DFT results

Calculations on FeB-type titanium monosilicide in Pnma (+1% isotropic strain within the (001) plane) with DFT-LDA yield a cell volume per atom of 14.4 Å3/atom.

With PET-OMAD-S (machine-learned potential), we obtain for Hf2RhZn in Fm-3m a cell volume per atom of 17.3 Å3/atom.

With TM, we obtain for RbCO3 in R-3c a cell volume per atom of 19.6 Å3/atom. Measurements on RbCO3 (P21/c) find a volume of 15.37 Å³/atom (diffraction).

Calculations on In4N2AsSb in Pmm2 with BEEF-vdW yield a cell volume per atom of 23.9 Å3/atom.

Calculations on Ga2AlP2As in P-3m1 (P = 1.5 GPa) with optPBE-vdW yield a cell volume per atom of 17.8 Å3/atom.

With GGA-PBEsol, we obtain for K2PbHfTe4 in P2/m (P = 1.5 GPa) a cell volume per atom of 32.5 Å3/atom.

Calculations on MgHfIrAl in F-43m with r²SCAN yield a cell volume per atom of 16.3 Å3/atom.

With rVV10, we obtain for Te2Se in P6_3mc a cell volume per atom of 31.4 Å3/atom.

Calculations on Mg5ZnTe6 in P-31m with SG4 yield a cell volume per atom of 25.1 Å3/atom.

With optB88-vdW, we obtain for ZrAu2Zn in Fm-3m a cell volume per atom of 18.2 Å3/atom.

Calculations on MgSn2Te3 in P-3m1 with MACE-MPA-0 (machine-learned potential) yield a cell volume per atom of 31.0 Å3/atom.

With GGA-PBEsol, we obtain for CaCo2SiSb in I4mm a cell volume per atom of 16.7 Å3/atom.

With GGA-PBEsol, we obtain for Sc2AuGa3 in P3m1 a cell volume per atom of 17.8 Å3/atom.

With DFT-LDA, we obtain for Y2HfP3 in I4/mmm a cell volume per atom of 19.7 Å3/atom.

Calculations on Cd3HgSe4 in Pm-3m with mBEEF yield a cell volume per atom of 23.4 Å3/atom.

With PET-OMat-S (machine-learned potential), we obtain for ordered Sn0.875Ge0.125 in I-42m a cell volume per atom of 27.2 Å3/atom.